{"compound": "orthorhombic Al₃Cu₃MoNb", "space_group": "No. 25", "system": "uniaxially strained by +1.2% along [001]", "method": "OFR2", "D(E) averaged from about 0.2 eV below to about 0.2 eV above EF [states/eV per atom]": 0.568}
{"compound": "orthorhombic TlAg₂", "space_group": "No. 63", "method": "hybrid DFT (HSE06)", "minimum optical phonon frequency ω_min at the Γ point (imaginary modes negative) [cm-1]": 49.26}
{"compound": "cubic Rh₃Ti", "space_group": "No. 221", "system": "(110) in-plane biaxial strain of +1.2%", "experimental value": "unstrained Rh3Ti (Pm-3m): volume 13.96 Å³/atom (diffraction)", "method": "DFT (r2SCAN)", "volume [Å³ per atom]": 14.2}
{"compound": "tetragonal Co₂ZrEr", "space_group": "No. 123", "method": "optB88-vdW+U+SOC", "magnetic moment [μB per atom]": 0.94}
{"compound": "LaZnGa2", "space_group": "Cmcm", "method": "DFT (PBEsol)", "volume [Å³ per atom]": 20.2}
{"compound": "hexagonal SnSc₂O", "space_group": "No. 194", "method": "hybrid DFT (HSE06)", "D(E) averaged from about 0.2 eV below to about 0.2 eV above EF [states/eV per atom]": 0.374}
{"compound": "monoclinic ordered GaP₀.₄As₀.₄Sb₀.₂", "space_group": "No. 5", "method": "DFT-LDA", "remark": "doubtful: it includes the strain energy of another functional's geometry", "formation energy [eV atom⁻¹]": -0.30}
{"compound": "RbYO2", "space_group": "R-3m", "method": "WC", "theoretical smallest valence-to-conduction band gap at the same k-point [eV]": 3.764}
{"compound": "monoclinic V₃Ta₅N₆", "space_group": "No. 12", "method": "PET-OMat-S (machine-learned potential)", "K0 [GPa]": 267}
{"compound": "Pt3Ge", "space_group": "I4/mcm", "system": "at 9 GPa", "method": "DFT-LDA", "theoretical energy band gap [eV]": 0.00}
{"compound": "orthorhombic RhAsS", "space_group": "No. 31", "method": "DFT (PBEsol)", "volume [Å³ per atom]": 16.5}
{"compound": "rhombohedral CuAuBr₆", "space_group": "No. 148", "method": "DFT (r2SCAN)", "volume [Å³ per atom]": 26.9}